Simulation summary

zinc blende HgSe, under uniaxial strain of -0.5% in the [111] direction by Stillinger-Weber (force field) => volume 28 Å³ per atom [experiment: unstrained HgSe (F-43m): volume 28.15 Å³/atom (diffraction)]
AlGa₃O₄ (C2, No. 5) by DFT-r2SCAN => static dielectric constant 16
AgY₃Zn₂ (P4/mmm, No. 123) by DFT-HSE06 => formation energy -0.4 eV per atom
Ta2VMo (Fm-3m) by DFT-HSE06 => volume 16 Å³ per atom
AgInMgTi (P4mm, No. 99) by DFT-r2SCAN => formation energy -0.1 eV per atom
As₃Mn₂P₅ (P1, No. 1) by SevenNet-l3i5 (machine-learned potential) => shear modulus (Hill average) 38.79 GPa, Young's modulus (Hill average) 103.3 GPa, highest zone-centre vibration of the computed cell 439.9 cm⁻¹, Poisson's ratio (Hill average) 0.331, longitudinal speed of sound in a polycrystal 5.526 km/s, transverse speed of sound in a polycrystal 2.778 km/s
LuGe2TaO8 (I-4) by DFT-r2SCAN (remark: without LO-TO splitting) => highest zone-center phonon frequency 806 cm⁻¹
chalcopyrite As₂MgSi, at 2 GPa by r2SCAN+D3(BJ)-ATM (remark: without LO-TO splitting) => highest zone-center phonon frequency 411 cm⁻¹